Simulation summary

crystal & space group & case & theory & remark & result & experiment \\
\hline
CrZnSnSe$_4$ & #74 & Au$_\text{Sn}$ defect, 1-in-4 replacement & GGA-PBEsol & - & substitution energy 1.15 eV & - \\
IrNbSr & #129 & W$_\text{Nb}$ defect, 1-in-8 replacement & OFR2 & doubtful: it includes the strain energy of another functional's geometry & substitution energy 0.89 eV & - \\
wolframite-type TaGaO$_4$ & - & Ir$_\text{Ga}$ defect, 12.5% Ir doping & GGA-PBEsol & - & theoretical widest gap near the Fermi level 1.655 eV; theoretical gap between filled and empty levels 1.655 eV & undoped TaGaO4 (P2/c): band gap = 4.61 eV (powder, diffuse reflectance) \\
MnCr$_5$Ta$_6$(001) surface & #71 & t$_{film}$ = 6.5 Å & r²SCAN+SOC & - & net magnetic moment 0.85 μB per atom & - \\
MgNaAsO$_4$ & #82 & Si$_\text{As}$ defect, 1-in-5 replacement & r²SCAN & - & lattice constant a 5.217 Å; lattice constant c 7.765 Å; mean distance from the doped site to its 4 nearest neighbours 1.622 Å; change in volume per atom -0.132 % & - \\
N$_2$S$_3$Cl$_2$ & #4 & freestanding sheet, thickness of 3 layers & r²SCAN+D3(BJ) & - & hole mass (harmonic mean over directions) 2.212 m_e & - \\
FeReP(010) surface & #62 & t$_{film}$ = 3.7 Å & r²SCAN & - & density of states within about 0.2 eV of the Fermi level 0.796 states/eV per atom; spin polarisation near the Fermi level 2.26 %; largest spin moment on one atom 2.931 μB & - \\
Zn$_5$Hg$_2$Se$_2$Te$_5$ & #1 & - & r²SCAN & - & lattice constant a 4.314 Å; lattice constant b 7.491 Å; lattice constant c 12.96 Å & - \\
SnPdSc & #190 & V$_\text{Sn}^{0}$ defect, calculated in a cell of 36 atoms & r²SCAN & - & mean outward shift of the defect site's first shell of neighbours -0.022 Å; largest shift of a host atom 0.134 Å & - \\
Nb$_3$S$_4$ & #176 & - & LDA & - & density of states within about 0.4 eV of the Fermi level 0.446 states/eV per atom & - \\
laurionite-type SrHOI(010) surface & - & t$_{film}$ = 4.2 Å & MACE-MPA-0 (machine-learned potential) & - & surface energy 0.27 J/m² & - \\
Cu$_5$Sc$_5$O$_{13}$ & #1 & Y$_\text{Sc}$ defect (site 3 of 5), 10% Y doping & r²SCAN & - & net spin moment of the cell 4 μB; largest spin moment on one atom 0.595 μB & - \\
NiCs$_2$BrCl$_5$ & #107 & - & HSE06 & - & theoretical widest gap near the Fermi level 1.577 eV; theoretical gap between filled and empty levels 1.577 eV & - \\
AgRbO$_2$(100) surface & #15 & t$_{film}$ = 6.5 Å & r²SCAN & - & ionization potential 3.22 eV & - \\
CuCsBr$_3$(100) surface & #139 & t$_{film}$ = 3.7 Å & GGA-PBEsol & - & work function 5.63 eV & - \\
Ni$_{12}$Pt$_2$MoCr & #65 & - & HSE06 & - & density of states within about 0.4 eV of the Fermi level 0.429 states/eV per atom; spin polarisation near the Fermi level -10.77 %; largest spin moment on one atom 3.345 μB & - \\
Mo$_7$WN$_4$ & #25 & W$_\text{Mo}^{0}$ defect (site 7 of 7), calculated in a cell of 24 atoms & r²SCAN & - & density of states within about 0.4 eV of the Fermi level 0.581 states/eV per atom & - \\
Cr$_2$Sr$_3$O$_8$ & #166 & - & r²SCAN & - & density of states within about 0.4 eV of the Fermi level 0.380 states/eV per atom; spin polarisation near the Fermi level 100 % & - \\
Fe$_4$Cr$_3$VTa$_8$ & #123 & - & TM & doubtful & density of states within about 0.4 eV of the Fermi level 0.687 states/eV per atom; spin polarisation near the Fermi level -28.59 %; largest spin moment on one atom 0.901 μB & - \\
Al$_4$Co$_2$Ir & #166 & - & v2-sregTM & - & density of states within about 0.4 eV of the Fermi level 0.588 states/eV per atom & - \\
Ga$_4$Cu$_2$Au$_3$Ag & #38 & - & r²SCAN & - & mean distance from Au to its 10 nearest neighbours 2.793 Å & - \\
In$_2$BaTe$_4$(101) surface & #125 & t$_{film}$ = 13.6 Å & HSE12 & - & theoretical band gap 2.08 eV & - \\
Pd$_2$PtHf & #123 & Cu$_\text{Pd}$ defect, 25% Cu doping & rMS-RPBEl & - & density of states within about 0.4 eV of the Fermi level 0.673 states/eV per atom & - \\
cristobalite SiO$_2$ & #92 & Si$_\text{i}^{0}$ defect, calculated in a cell of 24 atoms & LAK & - & reflectance at 589 nm 4.574 %; refractive index at 589 nm 1.536; extinction coefficient at 589 nm 0.085; refractive index at 193 nm 1.698; extinction coefficient at 193 nm 0.156 & - \\
SrCuAs & P-6m2 & (11-20) surface, 4.2 Å film & PET-OMat-S (machine-learned potential) & - & surface energy 0.77 J/m² & - \\
Mo$_2$W$_3$Ta$_2$ & #12 & Sc$_\text{Ta}$ defect, 25% Sc doping & WC & - & density of states within about 0.4 eV of the Fermi level 0.553 states/eV per atom & - \\
Ge$_7$Si$_5$C$_2$ & #160 & - & LAK & - & density of states within about 0.4 eV of the Fermi level 0.051 states/eV per atom & - \\
Cd2Zn3S3Se2 & R3m & (11-20) surface, 4.0 Å film & GGA-PBEsol & - & electron affinity 3.65 eV & - \\
Sc$_3$Y$_4$(100) surface & #139 & t$_{film}$ = 8.5 Å & GGA-PBEsol & - & surface energy 1.17 J/m² & - \\
Ga$_3$Rh$_2$Sr$_2$ & #12 & Ni$_\text{Rh}$ defect, 1-in-8 replacement & r²SCAN & doubtful: the cells may differ in a second way, such as a distortion that only some of them made, so their differences needn't come from the stated change & lattice constant a 11.13 Å; lattice constant b 3.969 Å; lattice constant c 7.655 Å & - \\
NiIrO$_4$ & #13 & - & LDA & - & theoretical band gap 0.00 eV & - \\
NiHf$_2$Si$_2$(010) surface & #12 & t$_{film}$ = 5.8 Å & HSEsol & doubtful: it includes the strain energy of another functional's geometry & surface energy 2.76 J/m² & - \\